[rigid-ion Morse (force field)] cubic CaTiO3 (Pm-3m): atomic volume = 11.4 Å³ per atom [experiment: CaTiO3 (Pnma): volume = 11.18 Å³/atom (diffraction)]
[PET-OMAD-S (machine-learned potential)] Hf3Nb3Au2 (R32): atomic volume = 18.5 Å³ per atom
[r²SCAN] Sc2PdCu (P4/mmm): atomic volume = 17.4 Å³ per atom
[HSE06+D3(BJ)] Sb2Se2Te (R3m), uniaxially strained by -2% along [0001]: atomic volume = 26.7 Å³ per atom [experiment: unstrained Sb2Se2Te (R3m): volume = 28.79 Å³/atom (diffraction)]
[LDA] ScSn2TaO6 (Amm2): atomic volume = 13.2 Å³ per atom
[PBEsol] Cd2ZnS3 (P3m1): atomic volume = 22.8 Å³ per atom
[LDA] La2AgSi (Fm-3m): atomic volume = 24.7 Å³ per atom
[SevenNet-l3i5 (machine-learned potential)] GaBiSe4 (Cmmm): atomic volume = 28.0 Å³ per atom